1T'-TaTe2 (C2/m) / PBE / volume: 28 Å³ per atom [lab value: volume = 26.32 Å³/atom (diffraction)]
NaCuMn2F8 (P-1) / r2SCAN / volume: 12 Å³ per atom
EuNa2Pt2 (P-3m1) / PBE / volume: 25 Å³ per atom
Ba3Mn3O7 (C2/c) / r2SCAN / volume: 15 Å³ per atom
Cr3Gd5O12 (P-1) / r2SCAN+U / volume: 12 Å³ per atom
AgCrF2O (Pmma) / PBE / volume: 12 Å³ per atom
Co7CuFe8 (Pm-3m) / r2SCAN / volume: 11 Å³ per atom
Ag3HfLiS4 (P-43m) / HSE06 / volume: 25 Å³ per atom
Ga3Li2MnNi4 (R-3m) / r2SCAN / volume: 12 Å³ per atom
Ag2TiCl6 (R-3) / r2SCAN+rVV10 / volume: 22 Å³ per atom
BPt7Rh2 (P-6m2) / r2SCAN / volume: 14 Å³ per atom
Al3Au3Zn (R3c) / PBE / volume: 17 Å³ per atom
NaO3V (R-3) / r2SCAN / volume: 11 Å³ per atom [lab value: NaO3V (Cc): volume = 13.74 Å³/atom (diffraction)]
HOYb (F-43m) / r2SCAN+rVV10 / volume: 11 Å³ per atom
perovskite F3KMg (Pm-3m) / r2SCAN / volume: 13 Å³ per atom [lab value: volume = 12.67 Å³/atom (diffraction)]
F6RbSb (Cmcm) / PBE / volume: 31 Å³ per atom